Compound & Space group & System & Theory & Remark & Result & experimental value \\
\hline
monoclinic Ag₇Cu₃ & No. 12 & - & EAM (force field) & - & minimum optical phonon frequency ω_min at the Γ point (imaginary modes negative) 45.61 cm-1 & - \\
MgSc2Ru & P4/mmm & - & DFT (PBEsol) & - & DOS within ~0.2 eV of E_F 0.524 states/eV per atom; Fermi-surface average of v_F 3.388 10⁵ m/s; arithmetic mean of the Voigt and Reuss shear moduli 38.39 GPa; Young's modulus E in the Hill approximation 97.70 GPa; stiffness matrix element C11 182.8 GPa; stiffness matrix element C12 35.82 GPa & - \\
monoclinic C₁₂H₈O₂S & No. 15 & 1 GPa & HSE06+D3 & - & calculated minimum direct band gap 3.725 eV & - \\
tetragonal VMnAl₂ & No. 123 & ε_biax = +3% in the (001) plane, all other strains zero & DFT (r2SCAN) & doubtful & Fermi-surface average of v_F 3.259 10⁵ m/s; element-resolved orbital moment for the most magnetic element 0.018 μB; strain-induced change in total energy 22.17 meV atom⁻¹; mean in-plane normal stress in the tension-positive convention 7.770 GPa & - \\
Hg3Zn3Se4Te2 & P3m1 & +3% biaxial strain in the (0001) plane & PET-MAD-S 1.6 (machine-learned potential) & - & average volume per atom 29.0 Å³/atom & - \\
tetragonal MnCoNbSi₂ & No. 119 & in the unit cell of MnCoZrSi₂ & PBEsol+DMFT & - & calculated band gap 0.00 eV & - \\
Sn3Te4 & R-3m & - & TM & doubtful: it includes the strain energy of another functional's geometry & formation enthalpy -0.26 eV/atom & - \\
orthorhombic FeCo₂Ir₂ZnGa₂ & No. 42 & - & hybrid DFT (HSE06) & - & total magnetic moment per atom 0.76 Bohr magnetons per atom & - \\
trigonal AlPGeS & No. 156 & - & LDA+SOC & - & electron effective mass 0.51 m0 & - \\
trigonal Hf₂SnS₄Se₂ & No. 156 & biaxial ε_∥ = +1.5%, (0001) plane & DFT-LDA & - & calculated band gap 0.46 eV & - \\
tetragonal Au₂InO₄ & No. 88 & - & DFT (PBEsol) & - & DOS within ~0.4 eV of E_F 0.463 states/eV per atom & - \\
6R-TaSe₂ & - & biaxial ε_∥ = -1%, (0001) plane & rVV10 & - & average volume per atom 22.4 Å³/atom & unstrained TaSe2 (P63/mmc): volume = 21.67 Å³/atom (diffraction) \\
Hf2Co6C & Fm-3m & - & PET-OMat-S (machine-learned potential) & - & minimum optical phonon frequency ω_min at the Γ point (imaginary modes negative) 97.72 cm-1 & - \\
monoclinic GaAl₂Se₃ & No. 12 & in the unit cell of GaAl₂Te₃ & r2SCANh & - & calculated minimum direct band gap 1.994 eV & - \\
orthorhombic Cd₃MgS₂Te₂ & No. 25 & biaxial ε_∥ = -0.8%, (100) plane & MS2 & - & electron effective mass 0.14 m0 & - \\
trigonal CdHg₃Zn₄Se₈ & No. 156 & biaxial ε_∥ = -0.8%, (101̄0) plane & DFT (PBEsol) & - & strain-induced change in total energy 0.834 meV atom⁻¹; mean in-plane normal stress in the tension-positive convention -0.661 GPa & - \\
hexagonal MgNi₂Te₃ & No. 182 & - & DFT (r2SCAN) & - & lattice parameter a 7.102 Å; c-axis length 5.743 Å; mass density 6.944 g/cm³; mean distance to the closest neighbouring atom 2.727 Å; minimum distance from Te to its nearest neighbors 2.685 Å; largest Te–ligand distance in the first coordination shell 2.812 Å & - \\
rhombohedral CsTaF₆ & No. 166 & in the unit cell of RbTaF₆ & DD-r2SCANH & - & calculated minimum direct band gap 12.13 eV; median photon energy hν for optical transitions 18.74 eV & - \\
trigonal Hf₃ZrC₂S₂ & No. 156 & - & DFT (r2SCAN) & - & lattice parameter a 3.386 Å; c-axis length 12.05 Å; mass density 9.920 g/cm³; mean distance to the closest neighbouring atom 2.380 Å & - \\
Sc4Mn2Fe2Si3Ge & Pm & +3% biaxial strain in the (010) plane & HSE12 & - & DOS within ~0.4 eV of E_F 0.263 states/eV per atom; spin polarisation in the vicinity of the Fermi level -41.69 %; maximum atom-resolved spin moment 4.067 μB & - \\
WAu5 & P-62m & +1.2% biaxial strain in the (0001) plane & PET-OMAD-S (machine-learned potential) & - & strain-induced change in total energy 4.281 meV atom⁻¹; mean in-plane normal stress in the tension-positive convention 3.603 GPa & - \\
tetragonal Ca₂NbO₄ & No. 139 & in the unit cell of Sr₂NbO₄ & DFT (r2SCAN) & - & calculated band gap 0.00 eV & - \\
rhombohedral HfWCSi & No. 160 & - & TPSS & doubtful: it includes the strain energy of another functional's geometry & formation enthalpy -0.35 eV/atom & - \\
tetragonal Co₆IrPt & No. 123 & - & SevenNet-l3i5 (machine-learned potential) & - & average volume per atom 11.7 Å³/atom & - \\